{"compound": "orthorhombic gallium tantalate (GaTaO₄)", "space_group": "Cmmm, orthorhombic", "method": "SevenNet-0 (machine-learned potential)", "volume [Å³/atom]": 11.2}
{"compound": "CoAl6", "space_group": "R-3m", "method": "PET-OMat-S (machine-learned potential)", "volume [Å³/atom]": 15.2}
{"compound": "orthorhombic intermetallic MoPt₂", "space_group": "Immm, orthorhombic", "system": "under an applied pressure of 8 GPa", "expt.": "MoPt2 (Immm) at ambient pressure: volume 15.06 Å³/atom (diffraction)", "method": "TM", "volume [Å³/atom]": 14.6}
{"compound": "rhombohedral scandium silver vanadium selenide (Sc₃Ag₃VSe₈)", "space_group": "R3̄m, rhombohedral", "method": "PBEsol", "volume [Å³/atom]": 21.7}